DFT results

HSE06 gives KLi<sub>2</sub>F<sub>3</sub> (#189) a computed minimum direct energy gap of 8.35 eV.
an independent-particle absorption spectrum (r2SCAN+rVV10, shifted to HSE06's gap) predicts that CsZnPSe<sub>4</sub> (#23) has a Δn at 589 nm of 0.217, a n at 589 nm of 2.23 and a computed blueshift of the optical absorption onset from the electronic band gap of 0.34 eV.
r2SCAN+rVV10 gives antimony sulfochloride (#62) a density ρ of 4.15 g/cm^3, an energy above the lowest-energy combination of other phases of -12 meV per atom and a cohesive energy E<sub>c</sub> of 3.08 eV per atom.
Boltzmann equation in PET-MAD, on a structure that the potential relaxed and DFT didn't predicts that rock salt sodium bromide (temperature: 300) has a wave-like tunneling fraction of κ<sub>L</sub> at 300 K from the Boltzmann transport equation with a machine learning potential of 3 %, a four-phonon scattering fraction for heat-carrying phonons at 300 K (BTE, MLIP) of 30 % and a phonon mean free path at 50% cumulative lattice thermal conductivity at 300 K (BTE, machine-learning potential) of 24.0 nm.
r2SCAN+D4 gives beta-silver(I) iodate (remark: without LO-TO splitting) a top zone-centre optical mode of 771 cm^-1.
r2SCAN gives ordered Mg<sub>0.75</sub>Zn<sub>0.25</sub>O (#139) an E<sub>form</sub> of -2.62 eV per atom.
r2SCAN gives Hf6Sn2B (P-62m) a total magnetic moment per atom of 0.00 μB per atom.
r2SCAN+U predicts that Li<sub>3</sub>MnBr<sub>5</sub> (#1) has an E<sub>form</sub> of -1.55 eV per atom.
linear response in PBEsol gives CaHg<sub>2</sub> (#191) a λ<sub>e</sub>-ph of 0.50.
r2SCAN predicts that NaPt<sub>3</sub>B (#191) has an electron-phonon resistivity at 300 K of 8.0 uOhm cm.
r2SCAN+rVV10 gives ordered Sr<sub>0.5</sub>Ca<sub>0.5</sub>Ga<sub>3</sub> (#44) a cell volume per atom of 21.3 Å³ per atom.
r2SCAN+rVV10 predicts that Na3Bi (Fm-3m) has a computed band gap E<sub>g</sub> of 0.27 eV. Measurements on Na3Bi (monolayer (single triple layer), (001) oriented, P63/mmc) find a band gap of 0.44 eV (monolayer, film, 5 K, scanning tunnelling spectroscopy).
r2SCAN+rVV10 predicts that Na2CdTe2 (Ibam) has an E<sub>form</sub> of -0.86 eV per atom.
derived from G0W0@r2SCAN gives SbTeI (C2/m) a computed fundamental band gap from G₀W₀ of 1.39 eV. In the lab, SbTeI (phase not stated) shows an optical gap of 1.28 eV (in the basal plane, light polarised E perpendicular to c).
r2SCAN gives NiSnS (#29) a density ρ of 6.81 g/cm^3, an energy above the lowest-energy combination of other phases of 6 meV per atom, a cohesive energy E<sub>c</sub> of 4.04 eV per atom and a DOS at the Fermi level of 0.10 per eV per atom.
HSE06 gives Cs<sub>2</sub>H(SH) (#99) a computed band gap E<sub>g</sub> of 3.73 eV.
r2SCAN+rVV10 gives TlSnVO4 (R3m) a density ρ of 5.19 g/cm^3, an energy above the lowest-energy combination of other phases of 125 meV per atom and a cohesive energy E<sub>c</sub> of 5.04 eV per atom.
r2SCAN predicts that BaIrIn<sub>2</sub>Pb<sub>2</sub> (#51) has a density ρ of 9.72 g/cm^3, an energy above the lowest-energy combination of other phases of 44 meV per atom, a cohesive energy E<sub>c</sub> of 3.69 eV per atom and a DOS at the Fermi level of 0.29 per eV per atom.
r2SCAN, for the best-conducting or the mean polarisation predicts that MgZrS2 (P4/mmm) has a lowest plasmon energy for the most conductive or the average polarisation of 2.98 eV.
r2SCAN+rVV10 gives Li8OF3 (R-3m) a total magnetic moment per atom of 0.00 μB per atom.
HSE06 predicts that Cs2PtO (P-3m1) has a computed band gap E<sub>g</sub> of 1.44 eV.
HSE06 gives CoAlO<sub>3</sub> (#148) a computed minimum direct energy gap of 4.50 eV.
r2SCAN+rVV10 predicts that CrSI (#59) has a m*<sub>DOS</sub>,e of 2.60 m0, an effective electron mass m<sub>n</sub>* in the direction of lowest mass of 0.28 m0, an effective electron mass m<sub>n</sub>* in the direction of largest mass of 24.29 m0, an interband spacing to the next-higher band at the electron band edge of 0.03 eV, a valence-band DOS effective mass of 1.37 m0 and a minimum eigenvalue of the hole effective-mass tensor of 0.75 m0.
PBEsol predicts that Li2MgCl4 (Pmn21) has an e<sub>33</sub>,max of 0.36 C/m2, a maximum longitudinal piezoelectric strain coefficient of 30.0 pC/N, a piezoelectric voltage coefficient g<sub>33</sub> along the direction of its maximum of 551.3 mV m/N, a maximum shear piezoelectric coefficient of 38.0 pC/N, a hydrostatic piezoelectric coefficient d<sub>h</sub> of 5.7 pC/N and a maximum thickness-mode coupling k_t² for longitudinal bulk acoustic waves of 15.6 %.
r2SCAN+rVV10 predicts that BiCuBr (#166) has an E<sub>form</sub> of -0.16 eV per atom.
r2SCAN gives LiMgIr<sub>2</sub> (#44) an E<sub>form</sub> of -0.25 eV per atom.
r2SCAN predicts that magnesium thioindate (#82) has a computed band gap E<sub>g</sub> of 2.47 eV.
r2SCAN+rVV10 predicts that bismuth oxysulphide (#139) has an energy above the lowest-energy combination of other phases of -45 meV per atom.
vdW-DF-cx gives BaSeS (Cc) a density ρ of 4.53 g/cm^3.
r2SCAN predicts that CaMnNiGe2 (P4/nmm) has a max. atomic moment of 3.66 μ_B, a saturation magnetization of 0.00 T, an absolute spin polarisation at the Fermi level of 0.0 % and an energy change from FM to the most stable non-FM ordering of -193 meV per magnetic atom.
r2SCAN, of the electrons alone gives BiSeI (Cmc21) a refr. index of 2.831 and a Δn of 0.542.
r2SCAN+rVV10 predicts that Ba<sub>2</sub>OTe (#129) has a density ρ of 5.47 g/cm^3, an energy above the lowest-energy combination of other phases of -47 meV per atom and a cohesive energy E<sub>c</sub> of 4.97 eV per atom.